First-principles data

ordered Ge0.3Si0.7 [Cm, No. 8], arsenic atom occupying a silicon lattice site (As_Si) (site 5 of 7), substituted fraction x = 1/21 / GGA-PBEsol / lattice constant a: 6.773 Å / lattice constant b: 3.908 Å / lattice constant c: 16.00 Å / mean distance from the doped site to its 4 nearest neighbours: 2.460 Å / change in volume per atom: 0.314 %
ordered PdGe0.5Si0.5 [Pmc2_1, No. 26] / GGA-PBE / lattice constant a: 3.504 Å / lattice constant b: 6.279 Å / lattice constant c: 5.754 Å
Fe5Co2Ni3 [P4/mmm], Zn substituting for Fe (next to 8 Co and 4 Fe), 10% Zn / GGA-PBEsol / lattice constant a: 2.492 Å / lattice constant c: 17.45 Å / mean distance from the doped site to its 12 nearest neighbours: 2.487 Å / change in volume per atom: 0.590 %
Ga2AlP2Sb [P3m1] / GGA-PBE / lattice constant a: 4.064 Å / lattice constant c: 10.00 Å / density: 4.064 g/cm³ / mean distance to the nearest neighbour: 2.429 Å / shortest distance between two atoms: 2.374 Å
InAl2Sb3 [P3m1, No. 156] / DFT-LDA / lattice constant a: 4.389 Å / lattice constant c: 10.74 Å / density: 4.947 g/cm³ / mean distance to the nearest neighbour: 2.659 Å / shortest distance between two atoms: 2.629 Å
WMo2C3 [P-6m2, No. 187], niobium atom occupying a molybdenum lattice site (Nb_Mo), Nb doping level: 25% / r²SCAN / lattice constant a: 2.935 Å / lattice constant c: 8.518 Å / mean distance from the doped site to its 6 nearest neighbours: 2.268 Å / change in volume per atom: 1.740 %
MgCdZn4O6 [P3m1], Mn substituting for Zn (site 2 of 4), 6.25% Mn / r²SCAN / lattice constant a: 3.297 Å / lattice constant c: 16.09 Å / mean distance from the doped site to its 4 nearest neighbours: 2.046 Å / change in volume per atom: 0.498 %
rock-salt PbSe [Fm-3m] / GGA-PBE / lattice constant a: 6.222 Å / density: 7.893 g/cm³ / mean distance to the nearest neighbour: 3.111 Å / mean distance from Se to its 6 nearest neighbours: 3.111 Å [observed: a = 6.12 Å (cubic, 298 K), density 8.2 g/cm³ (clausthalite)]
Zr2CN [P4/mmm, No. 123], boron atom occupying a nitrogen lattice site (B_N), substituted fraction x = 1/8 / GGA-PBEsol / lattice constant a: 3.275 Å / lattice constant c: 4.627 Å / mean distance from the doped site to its 6 nearest neighbours: 2.335 Å / change in volume per atom: 1.241 %
AgIn [C2/m, No. 12] / r²SCAN / lattice constant a: 5.111 Å / lattice constant b: 3.562 Å / lattice constant c: 4.920 Å / density: 8.808 g/cm³ / mean distance to the nearest neighbour: 2.864 Å / β of the conventional cell: 110.4 °
C15 ZrV2 [Fd-3m], Sc substituting for Zr, 1 in 8 / r²SCAN / lattice constant a: 7.364 Å / mean distance from the doped site to its 16 nearest neighbours: 3.159 Å / change in volume per atom: 1.062 %
RbAgO [I4/mmm, No. 139], cobalt atom occupying a silver lattice site (Co_Ag), substituted fraction x = 1/12 / GGA-PBEsol / lattice constant a: 9.900 Å / lattice constant c: 5.782 Å / mean distance from the doped site to its 2 nearest neighbours: 1.750 Å / change in volume per atom: -0.931 %
Hg2GeO4 [Fddd, No. 70] / PBE+D3(BJ) / lattice constant a: 6.667 Å / lattice constant b: 10.81 Å / lattice constant c: 11.68 Å / density: 8.488 g/cm³ / mean distance to the nearest neighbour: 1.875 Å / mean spacing of the layers: 2.701 Å [observed: a = 6.603, b = 10.596, c = 11.485 Å (on the paper's own axes)]
L11 PtCu [R-3m, No. 166], zinc atom occupying a platinum lattice site (Zn_Pt), substituted fraction x = 1/16 / GGA-PBEsol / lattice constant a: 2.695 Å / lattice constant c: 12.73 Å / mean distance from the doped site to its 12 nearest neighbours: 2.648 Å / change in volume per atom: -0.371 %
ordered InSe0.5S0.5 [R3m, No. 160] / PBE+D3(BJ) / lattice constant a: 3.956 Å / lattice constant c: 24.66 Å
MgZn3O4 [R-3m], F substituting for O (next to 6 Zn), 1 in 16 / GGA-PBE / lattice constant a: 3.073 Å / lattice constant c: 30.09 Å / mean distance from the doped site to its 6 nearest neighbours: 2.282 Å / change in volume per atom: 2.373 %
Cs2TiF6 (cesium hexafluorotitanate) [P-3m1, No. 164], oxygen atom occupying a fluorine lattice site (O_F), O doping level: 8.33% / GGA-PBEsol (remark: doubtful) / lattice constant a: 6.188 Å / lattice constant c: 4.991 Å
Hf3S5Te, bismuth atom occupying a tellurium lattice site (Bi_Te) in a sheet, substituted fraction x = 1/4 / GGA-PBE / lattice constant a: 6.379 Å / height between the outermost atoms: 3.575 Å / mean distance from the doped site to its 3 nearest neighbours: 3.095 Å / change in area per atom: -0.681 %
HfMoSi2C4 [P3m1], Fe substituting for Mo, 1 in 4 / GGA-PBE / lattice constant a: 3.234 Å / lattice constant c: 10.82 Å / mean distance from the doped site to its 4 nearest neighbours: 1.859 Å / change in volume per atom: -1.842 %
CdHgZnS3 [P3m1, No. 156], manganese atom occupying a zinc lattice site (Mn_Zn), at a (0001) biaxial strain of +2% (ordered structure's axes), site fraction 1/4 / GGA-PBE / lattice constant a: 4.170 Å / lattice constant c: 9.927 Å / mean distance from the doped site to its 4 nearest neighbours: 2.479 Å / change in volume per atom: 0.065 %
gamma-TiCu [P4/nmm, No. 129] / GGA-PBE / lattice constant a: 3.123 Å / lattice constant c: 5.926 Å / density: 6.403 g/cm³ / mean distance to the nearest neighbour: 2.606 Å / shortest distance between two atoms: 2.567 Å [observed: a = 3.108 Å (B11); TiCu (amorphous): density 6.25 g/cm³]
cubic perovskite lithium barium fluoride, cobalt atom occupying a lithium lattice site (Co_Li), substituted fraction x = 1/8 / GGA-PBEsol / lattice constant a: 3.975 Å / mean distance from the doped site to its 6 nearest neighbours: 2.089 Å / change in volume per atom: 1.552 %
Al2GaP2As [P3m1, No. 156] / r²SCAN / lattice constant a: 3.912 Å / lattice constant c: 9.587 Å / density: 3.405 g/cm³ / mean distance to the nearest neighbour: 2.378 Å / shortest distance between two atoms: 2.364 Å
CdZn3S2Se2 [P3m1], Al substituting for Zn (next to 4 S), 16.7% Al / GGA-PBE / lattice constant a: 4.065 Å / lattice constant c: 13.22 Å / mean distance from the doped site to its 4 nearest neighbours: 2.393 Å / change in volume per atom: 1.558 %
PbSO3 [P21/m], Tl substituting for Pb, 1 in 6 / GGA-PBEsol / lattice constant a: 4.479 Å / lattice constant b: 5.358 Å / lattice constant c: 6.329 Å / mean distance from the doped site to its 9 nearest neighbours: 2.816 Å / change in volume per atom: 0.926 %
Y2Sc2AlN5 [Cm, No. 8] / r²SCAN / lattice constant a: 10.73 Å / lattice constant b: 3.226 Å / lattice constant c: 8.027 Å
InGaZnO4 [Imma] / r²SCAN / lattice constant a: 6.029 Å / lattice constant b: 6.185 Å / lattice constant c: 8.640 Å
ordered Cd0.5Zn0.5Se [R3m, No. 160] / GGA-PBEsol / lattice constant a: 4.127 Å / lattice constant c: 20.41 Å / density: 5.555 g/cm³ / mean distance to the nearest neighbour: 2.488 Å / shortest distance between two atoms: 2.433 Å
zinc-blende indium arsenide / GGA-PBEsol / lattice constant a: 6.091 Å [observed: a = 6.058 Å (cubic)]
InGa2N3 [I-4m2, No. 119], biaxially strained by +2% in the ordered crystal's own (001) plane / GGA-PBEsol / lattice constant a: 3.348 Å / lattice constant c: 13.74 Å
WSiC2 [P63mc] / GGA-PBE / lattice constant a: 3.107 Å / lattice constant c: 11.27 Å
ordered InP0.5Sb0.5 [R3m, No. 160], arsenic atom occupying a phosphorus lattice site (As_P), substituted fraction x = 1/7 / GGA-PBE / lattice constant a: 4.462 Å / lattice constant c: 21.96 Å / mean distance from the doped site to its 4 nearest neighbours: 2.732 Å / change in volume per atom: 0.754 %